MgTa2O6 in Pmn21, #31
functional: HSE06@PBE
calculated min. direct gap: 5.116 eV
measured: MgTa2O6 (P42/mnm): optical gap 4.28 eV (at an unstated temperature, from the absorption edge in transmission, on a single crystal)

HfSiC2 in P3m1, #156, (11-20) facet, 10.0 Å thin film
functional: GGA-PBEsol
calculated min. direct gap: 1.387 eV